DFT results

PET-OMat-S (machine-learned potential) gives a neutral Se vacancy in Pb5S3Se2 (space group C2/m) (30-atom cell, from the pure elements) an E_f of 2.21 eV.

PBE+D3(BJ) predicts that the (010) surface of B3N2P (space group Cm) (4.0 Å film) has an electron work function of 5.79 eV.

GGA-PBE predicts that a (010) film of MgZn3O4 (about 8 Å thick ({110} on the underlying tetragonal axes)) has a unit-cell edge length a of 3.292 Å, a unit-cell edge length b of 7.890 Å, an average nearest-neighbor distance ⟨d_NN⟩ of 1.910 Å and a z_max − z_min of the atomic positions of 6.959 Å.

vdW-DF gives the (110) surface of WGeSi (space group I4mm) (6.9 Å film) an electron work function of 4.21 eV.

SevenNet-0 (machine-learned potential) gives Sr2TiPbO6 (space group P4mm) an arithmetic mean of the Voigt and Reuss shear moduli of 43.62 GPa, an E_VRH of 111.1 GPa, an elastic stiffness coefficient c11 of 195.5 GPa, an elastic stiffness coefficient c12 of 65.11 GPa, an elastic stiffness coefficient c13 of 60.01 GPa and an elastic stiffness coefficient c33 of 72.53 GPa.

GGA-PBEsol gives Hf3P2 (space group Pnma) a unit-cell edge length a of 10.09 Å, a unit-cell edge length b of 3.554 Å, a cell parameter along the c axis of 9.759 Å, a ρ of 11.35 g/cm³, an average nearest-neighbor distance ⟨d_NN⟩ of 2.597 Å and a shortest interatomic contact of 2.576 Å. Experimentally, it has a = 10.128, b = 3.571, c = 9.868 Å (293 K, diffraction, on the paper's own axes) and a density of 11.1 g/cm³ (X-ray).

LDA predicts that a 2D form of Cd2AsI (space group P3m1) (3 layers) has a cleavage energy E_cl of 0.20 J/m2.

PBE+D3 predicts that the (100) surface of GaSbP2 (space group Ima2) (9.6 Å film) has an electron work function of 4.87 eV.

GGA-PBE predicts that TiCs2Ge3O9 (space group P6_3/m) has a computed width of the largest electronic gap close to E_F of 2.976 eV and a computed highest occupied to lowest unoccupied eigenvalue gap of 2.976 eV.

GGA-PBE gives the (100) surface of NbVO4 (space group P-42_1m) (9.4 Å film) an E_surf of 0.82 J/m2.

LDA predicts that a neutral Ga-on-Al antisite (site 3 of 4) in GaAl2N3 (space group P3m1) (48-atom cell, from the pure elements) (remark: doubtful: it includes the strain energy of another functional's geometry) has an E_f of 1.82 eV.

GGA-PBEsol predicts that Si-site As (next to 4 Si and 8 Ti) in AlTi4Si3 (space group I4/mmm) (16.7% As) has a mean density of states in a window of roughly ±0.4 eV centred on E_F of 0.629 states/eV per atom.

r²SCAN gives TiGe2O6 (space group C2/c) a V/N of 12.9 A^3/atom.

GGA-PBE gives the (11-20) surface of GaInNAs (space group P3m1) (5.7 Å film) an average nearest-neighbor distance ⟨d_NN⟩ of 2.098 Å, a film thickness measured between the outermost atomic centers of 4.625 Å and a shortest interatomic contact of 1.861 Å.

PBE+D3(BJ) predicts that Al2O3 (space group R-3) (remark: doubtful: it includes the strain energy of another functional's geometry) has a formation energy from the elements of -3.01 eV/atom. Experiment gives Al2O3 (corundum, R-3c) a formation enthalpy of -1675.7 kJ/mol (single crystal, 298.15 K, combustion calorimetry).

BLYP predicts that the (100) surface of K2PtH4 (space group I4/mmm) (14.2 Å film) has an ionization energy of 4.74 eV.

revPBE gives the (100) surface of IrCoGeSi (space group P21) (4.7 Å film) (remark: doubtful: it includes the strain energy of another functional's geometry) an E_surf of 1.16 J/m2.

r²SCAN predicts that GaAlIn4Sb6 (space group Pm) has a ρ of 5.376 g/cm³, an average nearest-neighbor distance ⟨d_NN⟩ of 2.741 Å, a unit-cell edge length a of 7.868 Å, a unit-cell edge length b of 4.542 Å, a cell parameter along the c axis of 11.12 Å and a β angle of the conventional unit cell of 90.06 deg.

PBEsol+D3 gives a 2D form of Bi2Sb2Se3Te3 (space group Pm) (2 layers) a cleavage energy E_cl of 0.52 J/m2.

GGA-PBEsol predicts that the (110) surface of MnFeNi2 (space group P4/mmm) (5.6 Å film) (remark: doubtful: it includes the strain energy of another functional's geometry) has an E_surf of 2.71 J/m2.

MS2 gives a sheet of 1T-SnSe2 (space group P-3m1) (1 layer) (remark: doubtful: it includes the strain energy of another functional's geometry) a formation energy from the elements of -0.40 eV/atom.

rev-vdW-DF2 gives HfSnS4 (space group P3m1) a computed width of the largest electronic gap close to E_F of 1.048 eV and a computed highest occupied to lowest unoccupied eigenvalue gap of 1.048 eV.

PET-OMat-S (machine-learned potential) predicts that the (010) surface of Pt2GeSi (space group Pmc21) (18.2 Å film) has an E_surf of 1.50 J/m2.

GGA-PBE predicts that the (100) surface of MoWC (space group I-4m2) (6.5 Å film) has a mean density of states in a window of roughly ±0.2 eV centred on E_F of 0.610 states/eV per atom.